Within r2SCAN, Sr2MnOS3 [P1] is found to have a heat of formation of -2.02 eV atom⁻¹.
SiSn5 [C2/m] was studied in r2SCAN, where its heat of formation equals 0.07 eV atom⁻¹.
Within r2SCAN, Zn3Sc2N4 [R-3m] is found to have a heat of formation of -0.98 eV atom⁻¹.
As4PRh5 [P4/mmm] was studied in r2SCAN+rVV10, where its heat of formation equals -0.26 eV atom⁻¹.
NbOScSe3 [P-1] was studied in r2SCAN+rVV10, where its heat of formation equals -1.77 eV atom⁻¹.
Within r2SCAN+U, Ba2BiGaO5 [P21] is found to have a heat of formation of -2.39 eV atom⁻¹.
AlCrN4Zn3 [Pmn21] was studied in r2SCAN, where its heat of formation equals -0.51 eV atom⁻¹.
LaCuO3 [R-3c] was studied in r2SCAN+U, where its heat of formation equals -2.27 eV atom⁻¹.
Within r2SCAN, Co3Rh2Ru [R32] is found to have a heat of formation of 0.10 eV atom⁻¹.
As7Ca2MnZnZr4 [R3m] was studied in r2SCAN, where its heat of formation equals -1.16 eV atom⁻¹.
Within r2SCAN+U, FeMoO6Y2 [P21/c] is found to have a heat of formation of -2.89 eV atom⁻¹.
Within r2SCAN, AlMo3N5 [P21] is found to have a heat of formation of -0.76 eV atom⁻¹.
Cu2O(NO3)F [Fdd2] was studied in r2SCAN+rVV10, where its heat of formation equals -0.69 eV atom⁻¹.
AuSb3Ti2Zn [Cm] was studied in r2SCAN, where its heat of formation equals -0.36 eV atom⁻¹.
Measurements on LiMnO2 (Pmmn) find a formation enthalpy of -839.4 kJ/mol (powder, 300 K). o-LiMnO2 was studied in r2SCANh, where its heat of formation equals -2.21 eV atom⁻¹.
Within r2SCAN, CS5SrZr3 [P-1] is found to have a heat of formation of -1.76 eV atom⁻¹.